Computed values

When C(As) (site 1 of 6) in ordered Ga0.5Al0.5As (P3m1, trigonal) (1 out of 18) is calculated with DFT (PBE), the calculated largest energy gap near the Fermi level is 0.746 eV and the calculated highest occupied to lowest unoccupied eigenvalue gap is 0.000 eV.
When Cd(Sc) in YScGaN3 (P3m1, trigonal) (1 out of 4) is calculated with r2SCAN+rVV10, the calculated largest energy gap near the Fermi level is 1.448 eV and the calculated highest occupied to lowest unoccupied eigenvalue gap is 0.000 eV.
We ran PBEsol0 on Ga2ScInO6 (R3, rhombohedral) and found that its calculated largest energy gap near the Fermi level is 5.173 eV and its calculated highest occupied to lowest unoccupied eigenvalue gap is 5.173 eV.
We ran HSE06@PBE on rubidium tungstate (P-1, triclinic) and found that its calculated largest energy gap near the Fermi level is 6.190 eV and its calculated highest occupied to lowest unoccupied eigenvalue gap is 6.190 eV.
We ran HSE06+D3(BJ) on C substituting for N (site 4 of 4) in GaAl3N4 (P3m1) (under +3% of biaxial strain in the (0001) plane, 6.25% C) (remark: doubtful) and found that its calculated largest energy gap near the Fermi level is 2.454 eV, its net spin magnetisation per cell is 1 Bohr magnetons and its max. atomic spin moment ms is 0.317 Bohr magnetons. When Al0.75Ga0.25N (alloy, wurtzite, P63mc) is measured, the band gap is 5.25 eV (film, 300 K, deep-UV photoluminescence).
We ran MS2 on Se(N) in willemite-II silicon nitride (1 out of 16) and found that its calculated largest energy gap near the Fermi level is 2.493 eV and its calculated highest occupied to lowest unoccupied eigenvalue gap is 0.000 eV. Experiment gives undoped Si3N4 (amorphous) a band gap of 5.0 eV (stoichiometric).
When KSn2Cl5 (I4/mcm, tetragonal) is calculated with DFT (PBE), the calculated largest energy gap near the Fermi level is 3.002 eV and the calculated highest occupied to lowest unoccupied eigenvalue gap is 3.002 eV.
We ran hybrid DFT (HSE06) on I(S) (site 3 of 3) in aluminum sulfide (Cc, monoclinic) (1 out of 18) and found that its calculated largest energy gap near the Fermi level is 2.382 eV, its calculated highest occupied to lowest unoccupied eigenvalue gap is 0.816 eV, its net spin magnetisation per cell is 1 Bohr magnetons and its max. atomic spin moment ms is 0.189 Bohr magnetons. Experimentally, undoped Al2S3 (α, P61) has a band gap of 4.1 eV (300 K).
When ordered CdSe0.5Te0.5 (R3m, rhombohedral) is calculated with PBE0@PBE, the calculated largest energy gap near the Fermi level is 1.567 eV and the calculated highest occupied to lowest unoccupied eigenvalue gap is 1.567 eV.
We ran DFT (PBEsol) on V(As)^{×} in InGa2P2As (Cm, monoclinic) (supercell size: 36 atoms) (remark: doubtful) and found that its calculated largest energy gap near the Fermi level is 0.563 eV.
When Zr(Hf)^{×} in Hf2ZrTiO8 (I-42m, tetragonal) (supercell size: 24 atoms) is calculated with hybrid DFT (HSE06), the calculated largest energy gap near the Fermi level is 5.078 eV and the calculated highest occupied to lowest unoccupied eigenvalue gap is 5.078 eV.
We ran r2SCAN+D3(BJ) on a neutral Se vacancy (site 6 of 7) in Mo4SSe7 (P3m1) (36-atom cell) and found that its calculated largest energy gap near the Fermi level is 0.395 eV and its calculated highest occupied to lowest unoccupied eigenvalue gap is 0.395 eV.
When a neutral La vacancy in LaYO3 (P21/m) (30-atom cell) is calculated with DFT (PBE), the calculated largest energy gap near the Fermi level is 3.963 eV and the calculated highest occupied to lowest unoccupied eigenvalue gap is 0.000 eV.
We ran mBJ on CoSb3 (Im-3) and found that its calculated largest energy gap near the Fermi level is 0.409 eV and its calculated highest occupied to lowest unoccupied eigenvalue gap is 0.409 eV. As measured, it has a band gap of 0.23 eV (skutterudite).
When Ge(Hf)^{×} (site 2 of 2) in Hf2GeSiO8 (I-4, tetragonal) (supercell size: 24 atoms) is calculated with HSE06@PBE, the calculated largest energy gap near the Fermi level is 3.358 eV and the calculated highest occupied to lowest unoccupied eigenvalue gap is 3.358 eV.
We ran DFT (r2SCAN) on Cd(Li) in RbLiSe (P4/nmm, tetragonal) (1 out of 8) and found that its calculated largest energy gap near the Fermi level is 2.251 eV and its calculated highest occupied to lowest unoccupied eigenvalue gap is 0.000 eV.
When Si(As) (site 1 of 3) in ordered GaP0.5As0.5 (Pm, monoclinic) (1 out of 6) is calculated with rSCAN, the calculated largest energy gap near the Fermi level is 1.207 eV and the calculated highest occupied to lowest unoccupied eigenvalue gap is 0.000 eV. Experiment gives undoped GaP0.5As0.5 (alloy, F-43m) a band gap of 2.0 eV (300 K).
When a neutral Sn vacancy in SnSi2O6 (C2) (36-atom cell) is calculated with DFT (PBEsol), the calculated largest energy gap near the Fermi level is 2.305 eV and the calculated highest occupied to lowest unoccupied eigenvalue gap is 0.285 eV.
When rutile germanium dioxide (P4_2/mnm, tetragonal) (-2% biaxial strain in the (001) plane) is calculated with HSE06@PBE, the calculated largest energy gap near the Fermi level is 3.662 eV and the calculated highest occupied to lowest unoccupied eigenvalue gap is 3.662 eV. Experiment gives unstrained GeO2 (rutile, P42/mnm) a band gap of 4.6 eV.
When Sn(Zn) (site 1 of 2) in MgZn2S3 (P3m1, trigonal) (biaxially strained by +1% in the (0001) plane ({111} in cubic notation), substituted fraction 1/8) is calculated with DFT (LDA), the calculated largest energy gap near the Fermi level is 1.010 eV and the calculated highest occupied to lowest unoccupied eigenvalue gap is 1.010 eV.
When HfSnS4 (P-3m1, trigonal) is calculated with HSE06@PBE, the calculated largest energy gap near the Fermi level is 1.772 eV and the calculated highest occupied to lowest unoccupied eigenvalue gap is 1.772 eV.
When titanium-site vanadium in Ti3MnO8 (P6_3mc, hexagonal) (1 out of 6) is calculated with B3LYP (remark: doubtful), the calculated largest energy gap near the Fermi level is 2.176 eV.
When InVC2 (R3m) is calculated with DFT (r2SCAN), the calculated largest energy gap near the Fermi level is 0.707 eV and the calculated highest occupied to lowest unoccupied eigenvalue gap is 0.707 eV.
We ran DFT (LDA) on Cu(i)^{×} in ordered Si0.5Ge2.5N4 (Pm, monoclinic) (supercell size: 28 atoms) and found that its calculated largest energy gap near the Fermi level is 1.840 eV and its calculated highest occupied to lowest unoccupied eigenvalue gap is 0.000 eV.
When Bi(Ge) (site 3 of 3) in ordered Ge0.375Si0.625 (Cm, monoclinic) (16.7% Bi-doped) is calculated with LAK, the calculated largest energy gap near the Fermi level is 0.345 eV and the calculated highest occupied to lowest unoccupied eigenvalue gap is 0.000 eV.
When Si(C)^{×} (next to 1 Hf and 3 Si) in HfSi4C5 (I-4, tetragonal) (supercell size: 40 atoms) is calculated with B3LYP, the calculated largest energy gap near the Fermi level is 2.379 eV and the calculated highest occupied to lowest unoccupied eigenvalue gap is 2.379 eV.
We ran PBEsol+D3 on Cl(Br) (site 2 of 2) in antimony tribromide (C2/m, monoclinic) (1 out of 24) and found that its calculated largest energy gap near the Fermi level is 2.229 eV and its calculated highest occupied to lowest unoccupied eigenvalue gap is 2.229 eV.
When V(O)^{×} (site 4 of 8) in ordered Mg0.125Zn0.875O (Pm, monoclinic) (supercell size: 32 atoms) is calculated with PBE+D4, the calculated largest energy gap near the Fermi level is 1.059 eV and the calculated highest occupied to lowest unoccupied eigenvalue gap is 1.059 eV.
We ran LAK on C substituting for N (site 4 of 6) in Y3ScIn4Al4N12 (P3m1) (1 in 12) and found that its calculated largest energy gap near the Fermi level is 1.724 eV and its calculated highest occupied to lowest unoccupied eigenvalue gap is 0.000 eV.
When S(As) in GaAlPAs (P3m1, trigonal) (1 out of 9) is calculated with hybrid DFT (HSE06), the calculated largest energy gap near the Fermi level is 2.031 eV and the calculated highest occupied to lowest unoccupied eigenvalue gap is 0.000 eV.
When V(O)^{×} (next to 6 Mg) in ordered Mg0.75Zn0.25O (Pm-3m, cubic) (supercell size: 32 atoms) is calculated with HSE06@PBE, the calculated largest energy gap near the Fermi level is 2.156 eV and the calculated highest occupied to lowest unoccupied eigenvalue gap is 2.156 eV.
When Si(Sn)^{×} in ordered Sn0.125Si0.375Ge0.5 (Pmm2, orthorhombic) (supercell size: 32 atoms) is calculated with HSE06@PBE, the calculated largest energy gap near the Fermi level is 0.919 eV and the calculated highest occupied to lowest unoccupied eigenvalue gap is 0.919 eV.